orthorhombic CaGeO$_{3}$ perovskite; DFT-LDA; formation energy per atom -2.65 eV per atom [experiment: CaGeO3 (triclinic, P-1): formation enthalpy = -1285.3 kJ/mol (298 K)]
InPS$_{4}$ (No. 82); revPBE+D3; formation energy per atom -0.39 eV per atom
Heusler Ni$_{2}$HfAl; HSE06, corrected for spin-orbit coupling; formation energy per atom -0.64 eV per atom [experiment: formation enthalpy = -232.8 kJ/mol, or -0.6032 eV/atom (high-temperature direct synthesis calorimetry)]
BaMgF4 (Cmc21); rev-vdW-DF2; formation energy per atom -3.86 eV per atom
cadmium chloride (CdCl$_{2}$) (No. 166); PET-MAD (a learned potential that was trained on r2SCAN), at its own relaxed structure and not DFT's; formation energy per atom -1.38 eV per atom [experiment: formation enthalpy = -391.5 kJ/mol (C19, 298.15 K)]
pyrophanite (MnTiO3) (R-3); RPBE; formation energy per atom -2.29 eV per atom [experiment: formation enthalpy = -1358.6 kJ/mol (pyrophanite, 298.15 K)]
LiClO$_{4}$ (No. 62); optB86b-vdW; formation energy per atom -0.66 eV per atom [experiment: formation enthalpy = -381 kJ/mol (298.15 K, evaluated thermochemical table)]
Tl$_{3}$AsSe$_{3}$ (No. 160); optB88-vdW; formation energy per atom -0.32 eV per atom
W5B21 (P63/m); DFT (PBE); formation energy per atom -0.23 eV per atom
SnP$_{2}$S$_{6}$ (No. 146); r2SCAN+rVV10; formation energy per atom -0.37 eV per atom
intermetallic Pd$_{2}$Al (No. 62); r2SCAN0; formation energy per atom -1.01 eV per atom
Ba$_{2}$TiGe$_{2}$O$_{8}$ (No. 35); B3LYP; formation energy per atom -2.69 eV per atom
RuO2 (P42/mnm); HSE06 hybrid DFT; formation energy per atom -1.09 eV per atom [experiment: formation enthalpy = -72.8 kcal/mol, or -1.05 eV/atom (298 K)]
BeAl6O10 (P21/c); r2SCAN+D3; formation energy per atom -3.31 eV per atom [experiment: BeAl6O10 (phase not stated): formation enthalpy = -1344.9 kcal/mol (298 K)]
cesium cerium cadmium selenide (CsCeCdSe$_{3}$) (No. 63); B3LYP; formation energy per atom -1.67 eV per atom
TiRh3 (Pm-3m); B3LYP; formation energy per atom -0.79 eV per atom
antimonselite (Sb$_{2}$Se$_{3}$); rVV10; formation energy per atom -0.24 eV per atom [experiment: formation enthalpy = -30.5 kcal/mol (298 K, high-temperature calorimetry)]
Zn$_{2}$MoO$_{4}$(TeO$_{3}$) (No. 4); MS2; formation energy per atom -1.55 eV per atom
Sr$_{2}$ZnSn$_{2}$OS$_{6}$ (No. 113); HSE06 hybrid DFT; formation energy per atom -1.33 eV per atom
iron germanide (FeGe$_{2}$) (No. 140); r2SCAN meta-GGA; formation energy per atom 0.09 eV per atom
K2SO4 (Pnma); HSE06 hybrid DFT; formation energy per atom -1.94 eV per atom [experiment: formation enthalpy = -1434 kJ/mol, or -2.123 eV/atom (298 K)]
C16 Zr2Ni (I4/mcm); r2SCAN meta-GGA; formation energy per atom -0.30 eV per atom [experiment: formation enthalpy = -112 kJ/mol, or -0.386 eV/atom (powder, calorimetry)]
defect chalcopyrite ZnGa$_{2}$Se$_{4}$; RPBE; formation energy per atom -0.61 eV per atom
ordered Ba$_{0.9}$Sr$_{0.1}$TiO$_{3}$ (No. 75); BLYP (remark: it relaxed far from the starting structure); formation energy per atom -3.22 eV per atom